Formula; Symmetry; Case; experimental value; Theory; Remark; Formation energy [eV per atom]
PtCu₂Al; Cmmm; -; -; vdW-DF-cx; doubtful: it includes the strain energy of another functional's geometry; -0.29
MgCdAl₄O₈; F4̄3m; -; -; PBE; doubtful: it includes the strain energy of another functional's geometry; -2.64
Mo2P3F3; Cmmm; -; -; PET-MAD-S 1.6 (machine-learned potential); -; -0.88
L12 Ag₃In; Pm3̄m; -; -; LDA; -; -0.06
K₂SrSnCl₆; P4/mmm; -; -; LDA; doubtful: it includes the strain energy of another functional's geometry; -1.87
Pt₃Zn₃SiSn; Amm2; -; -; PBEsol; doubtful: it includes the strain energy of another functional's geometry; -0.30
In6GaAlP8; Pm; -; -; PBEsol; -; -0.24
Sn₃GeO₈; Cmmm; -; -; SevenNet-0 (machine-learned potential); -; -1.66
WSi₂; Fm3̄m; -; WSi2 (I4/mmm): formation enthalpy -94.1 kJ/mol (298 K); r2SCAN; doubtful: it includes the strain energy of another functional's geometry; 0.60
La2CoFeO6; P4/mmm; -; -; optB88-vdW; doubtful: it includes the strain energy of another functional's geometry; -2.76
HfMoCN; Pm; -; -; PBEsol; -; -0.69
Hg₂BiI; R3m; -; -; PW91; doubtful: it includes the strain energy of another functional's geometry; -0.13
Bi₂SbTe₃; P3m1; -; -; revTPSS; doubtful: it includes the strain energy of another functional's geometry; -0.15
TaWCo₆; P6̄m2; -; -; RPBE; doubtful: it includes the strain energy of another functional's geometry; -0.09
ZrTiN₂; R3̄m; -; -; PBEsol; doubtful: it includes the strain energy of another functional's geometry; -1.91
InGa₂BP₄; P3m1; ordered, space group P3m1, 10% unlike pairs; -; PET-MAD-S 1.6 (machine-learned potential); -; -0.21
Co₃Ru₂Si₁₀; I4/mmm; -; -; WC; -; -0.42
MoCoGe; P6̄2m; -; -; PBE; -; -0.11
NbMoTe₄; P6̄m2; -; -; rev-vdW-DF2; -; -0.34
SnSi₅N₈; R3̄m; -; -; LDA; doubtful: it includes the strain energy of another functional's geometry; -0.99
Pt₅InSi; P4/mmm; -; -; PBEsol; doubtful: it includes the strain energy of another functional's geometry; -0.49
HfWN₂; P4/mmm; -; -; PBE; -; -0.76
Ta₂ZrN₃; P6̄m2; -; -; PBEsol; -; -1.24
SnPt2Se6; -; sheet; -; r2SCAN; -; -0.45
KNbO3; Pm-3m; -; KNbO3 (orthorhombic perovskite, Amm2): formation enthalpy -1336 kJ/mol (powder, 298 K, oxide melt solution calorimetry with thermochemical cycle); PBEsol; -; -2.71
CsNbS3; Pm-3m; -; -; LDA; -; -1.16
TeSbBr; P-6m2; -; -; LDA; doubtful: it includes the strain energy of another functional's geometry; -0.03
YCuOSe; R3m; -; -; PBEsol; -; -1.82
Cu₂CdZnO₄; Pm; -; -; r2SCAN; -; -0.91
Sr₂CdWO₆; Imm2; -; -; PBEsol; -; -2.39
ZnSnN₂; P6̄m2; -; -; r2SCAN; doubtful: it includes the strain energy of another functional's geometry; 0.74
Li7TaSe6; R3; -; -; PBE; doubtful: it includes the strain energy of another functional's geometry; -1.06